First-principles data

PBEsol predicts that Zn₆Te₅Se (space group C2/m) has a density of states within about 0.4 eV of the Fermi level of 0.421 states/eV per atom.

PET-OMat-S (machine-learned potential) predicts that CoAu₂Sn₂ (space group P3m1) (remark: doubtful: it relaxed to a cell whose proportions differ from the given one's by over 8%) has a volume of 20.3 Å³/atom.

vdW-DF2 gives Ga₂TeSe (space group P6₃mc) a formation energy of -0.48 eV/atom.

HSE06 predicts that Ag₂MgSnSe₂Te₂ (space group C2) has a volume of 30.5 Å³/atom.

PBEsol predicts that Ba₂ULi₂S₅ (space group C2/m) has a mean distance from the Li site to its 4 nearest neighbours of 2.425 Å.

In the lab, S (C2/c) at ambient pressure shows a volume of 24.55 Å³/atom (163 K, diffraction). r²SCAN+D3(BJ) predicts that S (space group C2/c) (at 3 GPa) has a volume of 21.1 Å³/atom.

HSE06 predicts that Fe₇AlN₂ (space group P4/mmm) has a magnetic moment of 1.75 μB/atom.

HSE06 predicts that Sc₅HfN₅ (space group C2/m) (at 9 GPa) has a computed band gap of 0.00 eV.

PBEsol gives CrFeNi₆ (space group P4/mmm) a formation energy of -0.03 eV/atom.

rVV10 predicts that NiPtO₄ (space group P-3m1) (-3% [0001] uniaxial strain) (remark: doubtful: the gap is so narrow that the bands may be inverted) has an electron effective mass of 1.15 m_e.

mTASK predicts that Mg₈SnSi₃O₁₆ (space group Pm) has a computed band gap of 5.54 eV.

In experiments on unstrained FeBr2 (P-3m1), the saturation moment per atom is 1.416 μB (in a saturating field, 4.2 K, magnetization above the metamagnetic transition at 3.15 T). optB86b-vdW predicts that FeBr2 (space group C2/m) (on the lattice of MnBr2) has a magnetic moment of 0.00 μB/atom.

SevenNet-l3i5 (machine-learned potential) gives MgGeZn₄O₆ (space group P3) (remark: without LO-TO splitting) a highest zone-center phonon of 534 cm-1.

LDA predicts that manganese(II) nitride (Mn₃N₂) (space group I4/mmm) (remark: not the ground state) has a computed band gap of 0.00 eV.

rigid-ion Morse (force field) gives Sr₂Sc₂O₅ (space group P4/mmm) an elastic constant C44 of 34.10 GPa and a Poisson's ratio (Hill average) of 0.320.

MS-B86bl gives Pd₇In (space group I4/mmm) a density of states within about 0.2 eV of the Fermi level of 1.244 states/eV per atom.

Experiment gives MnNiSi (Pnma) at ambient pressure a saturation moment per atom of 0.8733 μB (saturation magnetization). PBEsol gives MnNiSi (space group P63/mmc) (at 6 GPa) a magnetic moment of 0.74 μB/atom.

SOGGA predicts that Cu₂PbSeS₂ (space group Cc) has a volume of 21.3 Å³/atom.

PBEsol predicts that Ba₂HfO₄ (space group I4/mmm) ((110)-plane biaxial strain: +0.5%) has a lattice constant a of 4.138 Å, a lattice constant c of 13.40 Å, a density of 7.484 g/cm³, a mean distance to the nearest neighbour of 2.237 Å, a shortest distance from O to its first shell of neighbours of 2.069 Å and a longest distance from O to its first shell of neighbours of 2.096 Å.

Experiment gives unstrained Si (4-layer polytype, P63/mmc) a band gap of 1.2 eV (optical transmission). sX-LDA predicts that lonsdaleite silicon ([11-20]–[0001] shear strain: +2.25%) has a computed band gap of 0.63 eV.

rev-vdW-DF2 predicts that C₂F₆Se (space group P2₁/m) (at 3 GPa) (remark: doubtful: two programs disagree under rev-vdW-DF2) has a volume of 12.2 Å³/atom.

PBEsol predicts that Cd₆SSe₂Te₃ (space group Pmm2) has a bulk modulus of 47 GPa.

PBEsol predicts that Mn4Fe2GaSn (space group Pmmm) has a magnetic moment of 1.47 μB/atom.

HSE06 gives ScBiS3 (space group R3c) (+2% biaxial strain in the (0001) plane) a volume of 24.5 Å³/atom.

HSE06 predicts that In2Ga3P4As (space group Cm) (+1% uniaxial strain along [100]) has a volume of 22.9 Å³/atom.

r²SCAN+D3(BJ) predicts that C20H17N3O3 (space group P1) (at 0.5 GPa) has a computed band gap of 3.23 eV.

r²SCAN+rVV10 predicts that Mo₂Zr₂S₅Te₃ (space group P3m1) (at the lattice parameters of Mo₂W₂S₅Te₃) has a density of states within about 0.4 eV of the Fermi level of 0.314 states/eV per atom, a spin polarisation near the Fermi level of 12.36 %, a shear modulus (Hill average) of 25.15 GPa, a Young's modulus (Hill average) of 67.30 GPa, an elastic constant C11 of 165.6 GPa and an elastic constant C12 of 90.73 GPa.

r²SCAN predicts that Cs₃TeO₃F₃ (space group R3) (remark: doubtful) has a hole mass (harmonic mean over directions) of 7.465 m_e.

MACE-MPA-0 (machine-learned potential) gives PuPb (space group Cmmm) an elastic Debye temperature of 154.2 K.

PET-OMat-S (machine-learned potential) gives Pb6S2SeTe3 (space group Pmmm) (+0.75% biaxial strain in the (001) plane) a volume of 32.3 Å³/atom.

PBEsol gives K₂Hg₂STeSe (space group Cm) a density of 5.441 g/cm³, a mean distance to the nearest neighbour of 2.744 Å, a lattice constant b of 4.444 Å, a lattice constant c of 8.189 Å, a β of the conventional cell of 123.6 ° and a mean distance from the Hg site to its 4 nearest neighbours of 2.738 Å.

vdW-DF2 predicts that Pb3Sn2HgTe6 (space group C2/m) has a volume of 37.7 Å³/atom.